When Hf₂Se₆Sn [P-3m1, trigonal] is calculated with PBE+D3(BJ), the second-order elastic constant C33 is 40.50 GPa and the second-order elastic constant C44 is 11.28 GPa.
We ran PBE on Al₆TiW [P4/mmm, tetragonal] and found that its second-order elastic constant C33 is 262.2 GPa, its second-order elastic constant C44 is 99.47 GPa, its Poisson's ratio (Voigt–Reuss–Hill average) is 0.203, its vL (polycrystal) is 6.862 km s⁻¹, its transverse elastic wave velocity in the polycrystal is 4.189 km s⁻¹ and its Debye temperature derived from elastic moduli is 553.1 K.
When GaP [P6₃/mmc, hexagonal] is calculated with rev-vdW-DF2, the second-order elastic constant C33 is 16.04 GPa, the second-order elastic constant C44 is 2.54 GPa and the Poisson's ratio (Voigt–Reuss–Hill average) is 0.322. Experiment gives GaP (F-43m) a Poisson's ratio of 0.31 (single crystal).
We ran GFN1-xTB (tight binding) on 2H-SSeW [P6₃mc, hexagonal] and found that its second-order elastic constant C33 is 88.26 GPa, its second-order elastic constant C44 is 15.04 GPa and its Poisson's ratio (Voigt–Reuss–Hill average) is 0.230.
We ran PBEsol on ordered CuIn₀.₅Al₀.₅O₂ [P-3m1, trigonal] and found that its second-order elastic constant C33 is 450.0 GPa and its second-order elastic constant C44 is 24.09 GPa.
When wurtzite ClCu is calculated with PBE, the second-order elastic constant C33 is 76.83 GPa, the second-order elastic constant C44 is 9.43 GPa, the Poisson's ratio (Voigt–Reuss–Hill average) is 0.399, the vL (polycrystal) is 3.918 km s⁻¹, the transverse elastic wave velocity in the polycrystal is 1.608 km s⁻¹ and the Debye temperature derived from elastic moduli is 199.2 K. When ClCu (F-43m) is measured, the Debye temperature is 179 K. When ClCu (zincblende, F-43m) is measured, the Poisson's ratio is 0.396 (Hill average from single-crystal stiffnesses, ultrasonic pulse), the longitudinal speed of sound is 3.512 km/s (Hill average from single-crystal stiffnesses, ultrasonic pulse) and the transverse speed of sound is 1.456 km/s (Hill average from single-crystal stiffnesses, ultrasonic pulse).
We ran PBEsol on Al₃P₂Sb [P3m1, trigonal] and found that its second-order elastic constant C33 is 142.8 GPa, its second-order elastic constant C44 is 32.13 GPa, its Poisson's ratio (Voigt–Reuss–Hill average) is 0.282, its empirically estimated Vickers hardness is 5.448 GPa, its vL (polycrystal) is 6.128 km s⁻¹ and its transverse elastic wave velocity in the polycrystal is 3.377 km s⁻¹.
We ran LDA on WMoTe4 [P-6m2] and found that its second-order elastic constant C33 is 52.36 GPa, its second-order elastic constant C44 is 26.00 GPa and its Poisson's ratio (Voigt–Reuss–Hill average) is 0.176.
We ran LDA on MoSn2 [P6222] and found that its second-order elastic constant C33 is 290.7 GPa, its second-order elastic constant C44 is 77.96 GPa, its Poisson's ratio (Voigt–Reuss–Hill average) is 0.260, its vL (polycrystal) is 5.111 km s⁻¹, its transverse elastic wave velocity in the polycrystal is 2.909 km s⁻¹ and its Debye temperature derived from elastic moduli is 362.6 K.
When CuAu-ordered GaP₀.₅As₀.₅ is calculated with PBE+D3(BJ), the second-order elastic constant C33 is 120.4 GPa, the second-order elastic constant C44 is 60.44 GPa, the Poisson's ratio (Voigt–Reuss–Hill average) is 0.243, the empirically estimated Vickers hardness is 7.162 GPa, the vL (polycrystal) is 5.424 km s⁻¹ and the transverse elastic wave velocity in the polycrystal is 3.161 km s⁻¹.
We ran PBE on ordered ZnS₀.₅Te₀.₅ [R3m, rhombohedral] and found that its second-order elastic constant C33 is 103.2 GPa, its second-order elastic constant C44 is 22.10 GPa, its Poisson's ratio (Voigt–Reuss–Hill average) is 0.292, its vL (polycrystal) is 4.226 km s⁻¹, its transverse elastic wave velocity in the polycrystal is 2.291 km s⁻¹ and its Debye temperature derived from elastic moduli is 260.5 K.
When 1T-PtSSe is calculated with LDA, the second-order elastic constant C33 is 67.84 GPa and the second-order elastic constant C44 is 55.89 GPa.
When Al₄C₄Th [I4/m, tetragonal] is calculated with PBEsol, the second-order elastic constant C33 is 384.0 GPa, the second-order elastic constant C44 is 98.15 GPa, the Poisson's ratio (Voigt–Reuss–Hill average) is 0.244, the vL (polycrystal) is 7.315 km s⁻¹, the transverse elastic wave velocity in the polycrystal is 4.257 km s⁻¹ and the Debye temperature derived from elastic moduli is 607.9 K.
We ran PBEsol on In2AlAs3 [P3m1] and found that its second-order elastic constant C33 is 115.4 GPa, its second-order elastic constant C44 is 26.41 GPa, its Poisson's ratio (Voigt–Reuss–Hill average) is 0.287, its empirically estimated Vickers hardness is 4.554 GPa, its vL (polycrystal) is 4.470 km s⁻¹ and its transverse elastic wave velocity in the polycrystal is 2.442 km s⁻¹.
When wurtzite CdSe [P6₃mc, hexagonal] is calculated with r²SCAN+D3(BJ), the second-order elastic constant C33 is 83.56 GPa, the second-order elastic constant C44 is 12.37 GPa, the Poisson's ratio (Voigt–Reuss–Hill average) is 0.377, the vL (polycrystal) is 3.607 km s⁻¹, the transverse elastic wave velocity in the polycrystal is 1.602 km s⁻¹ and the Debye temperature derived from elastic moduli is 176.4 K. In experiments on CdSe (P63mc), the C33 is 84.3 GPa, the C44 is 13 GPa (hexagonal, 298 K, ultrasound), the Poisson's ratio is 0.37, the longitudinal speed of sound is 3.86 km/s (300 K), the transverse speed of sound is 1.59 km/s and the Debye temperature is 181 K.
When NaNbSe2 [P63/mmc] is calculated with PBE, the second-order elastic constant C33 is 107.9 GPa and the second-order elastic constant C44 is 33.32 GPa.